Simulation summary

ScPt3Ga3 [R-3] was studied in r²SCAN, where its atomic volume equals 16.5 Å³/atom.
Within PBEsol, the W_Ti defect in Ruddlesden-Popper Sr2TiO4 (1 out of 9) is found to have a calculated largest gap near EF of 2.064 eV and a calculated E_gap (HOMO-LUMO) of 0.053 eV. Measurements on undoped Sr2TiO4 (K2MgF4-type layered perovskite, I4/mmm) find a band gap of 3.46 eV (powder, diffuse reflectance spectroscopy).